Compound & Symmetry & Case & Method & Remark & Result & lab value \\
\hline
Hf3Si3N8 & Pm & on the lattice of Ge3Si3N8 & GLLB-SC & doubtful: a control may not isolate what it is meant to, or may not be quite as described & computed direct band gap 3.039 eV & - \\
antifluorite Mg2Ge & Fm-3m & - & SevenNet-0 (machine-learned potential) & - & G$_{VRH}$ 20.10 GPa; E$_{VRH}$ 52.89 GPa; elastic tensor component C$_{11}$ 76.39 GPa; elastic tensor component C$_{12}$ 33.46 GPa; elastic tensor component C$_{44}$ 19.24 GPa; Poisson's ratio (Voigt–Reuss–Hill average) 0.316 & shear modulus 46.8 GPa (Voigt average from measured stiffnesses), C11 117.9 GPa, C12 23 GPa, C44 46.5 GPa (sound velocities) \\
CaY & #221 & uniaxial strain ε = -2% along [110] & PET-MAD-S 1.6 (machine-learned potential) & - & softest optical mode frequency at q = 0 (negative if unstable) 171.3 cm^-1 & - \\
TaVC$_2$ & #123 & - & DFT (PBE) & - & bulk modulus K 308 GPa & - \\
hexagonal MoTe$_2$ & - & -2% isotropic strain within the (0001) plane & rev-vdW-DF2 & - & a-axis length 3.463 Å; c-axis lattice parameter 14.21 Å; crystallographic density D$_x$ 7.898 g/cm^3; mean NN distance 2.719 Å; minimum distance from Mo to its nearest neighbors 2.719 Å; longest Mo bond length in the first coordination shell 2.719 Å & unstrained MoTe2 (2H, P63/mmc): a = 3.521, c = 13.966 Å (XRD); unstrained MoTe2 (P63/mmc): density 7.7 g/cm³ \\
epsilon-CoSi & - & - & DFT (PBEsol) & - & polycrystalline longitudinal sound velocity 7.750 km/s; transverse sound velocity v$_t$ of the polycrystalline aggregate 4.319 km/s; Debye temperature (elastic) 653.0 K & Debye temperature 625 K (single crystal, from elastic constants, from measured low-temperature elastic constants) \\
PbSi5N8 & R-3m & - & DFT (PBE) & - & computed direct band gap 1.143 eV & - \\
Sn$_2$OH$_2$ & #12 & +1.5% isotropic strain within the (010) plane & r2SCAN meta-GGA & - & orientationally averaged effective hole mass (harmonic average) 0.311 m_e & - \\